Computed values

Q: What does N12 give for SbSO3F (space group P2_1/m, No. 11)?
A: The cell volume per atom is 17.2 Å³ per atom.

Task: estimate the AM05 result for Ba2Mg3Al (space group R-3m).
Answer: cell volume per atom 30.4 Å³ per atom
Experimentally, Ba2Mg3Al (P63/mmc) has a volume of 29.41 Å³/atom (293 K, diffraction).

Q: What does r2SCAN+D3(BJ) give for Ca4MgCdPd4 (space group C2/m)?
A: The cell volume per atom is 22.1 Å³ per atom.

Q: What does HSE06 hybrid DFT give for Sc3SeP2 (space group Immm, No. 71)?
A: The cell volume per atom is 19.1 Å³ per atom.

Task: estimate the LDA+U result for HfLa2MgO6 (space group R-3, No. 148).
Answer: cell volume per atom 12.5 Å³ per atom

Task: estimate the rVV10 result for MoTiSe3Te (space group P3m1, No. 156).
Answer: cell volume per atom 23.2 Å³ per atom

Q: What does DFT (PBEsol) give for IrCoLuGe2 (space group I-4m2, No. 119)?
A: The cell volume per atom is 16.0 Å³ per atom.

Q: What does PET-OMat-S+D3(BJ) (machine-learned potential) give for Sn4HfS6Se4 (space group P3m1, No. 156) ((0001) plane strained biaxially by +1.5%)?
A: The cell volume per atom is 23.8 Å³ per atom.

Task: estimate the vdW-DF-cx result for Zn2AuZr (space group Fm-3m, No. 225).
Answer: cell volume per atom 16.1 Å³ per atom

Q: What does r2SCAN+D3(BJ)-ATM give for CaBaBO3F (space group P-6, No. 174)?
A: The cell volume per atom is 14.7 Å³ per atom.

Q: What does PET-OMat-S (machine-learned potential) give for PbCoRuO6 (space group P312, No. 149) (under an applied pressure of 8 GPa)?
A: The cell volume per atom is 11.2 Å³ per atom.

Q: What does r2SCAN-L give for CaPdN (space group P4/mmm)?
A: The cell volume per atom is 16.3 Å³ per atom.

Task: estimate the HSE06 hybrid DFT result for B3PAsSb (space group P3m1, No. 156) ((0001) plane strained biaxially by -1.5%).
Answer: cell volume per atom 13.9 Å³ per atom

Q: What does SevenNet-l3i5 (machine-learned potential) give for BaGe2O3 (space group Imma)?
A: The cell volume per atom is 19.5 Å³ per atom.

Task: estimate the DFT-LDA result for Ba2CuSi (space group R3m).
Answer: cell volume per atom 31.9 Å³ per atom

Q: What does HISS give for ScYCS (space group P-6m2, No. 187)?
A: The cell volume per atom is 17.1 Å³ per atom.

Task: estimate the HSE12s result for AlV3Nb2 (space group R-3m, No. 166).
Answer: cell volume per atom 14.9 Å³ per atom

Task: estimate the DFT (PBEsol) result for AlZnCuNi (space group Cmm2, No. 35).
Answer: cell volume per atom 12.1 Å³ per atom

Task: estimate the vdW-DF2 result for L10 FeNi ((110) plane strained biaxially by +1.5%).
Answer: cell volume per atom 12.2 Å³ per atom
Experimentally, unstrained FeNi (P4/mmm) has a volume of 11.49 Å³/atom (diffraction).

Q: What does rVV10 give for Sn2TeS2 (space group C2/m, No. 12)?
A: The cell volume per atom is 27.2 Å³ per atom.

Task: estimate the r2SCAN meta-GGA result for hexagonal perovskite barium nickelate.
Answer: cell volume per atom 13.2 Å³ per atom
Experiment gives it a volume of 13.20 Å³/atom (diffraction).

Q: What does MACE-MPA-0 (machine-learned potential) give for Hf3Pd2 (space group I4/mmm)?
A: The cell volume per atom is 19.2 Å³ per atom.

Q: What does DFT (PBEsol) give for FeAg2SiS4 (space group Fmm2, No. 42)?
A: The cell volume per atom is 19.7 Å³ per atom.

Q: What does HSE06 hybrid DFT give for AlCuMg (space group Imma, No. 74) (under an applied pressure of 5 GPa)?
A: The cell volume per atom is 15.1 Å³ per atom.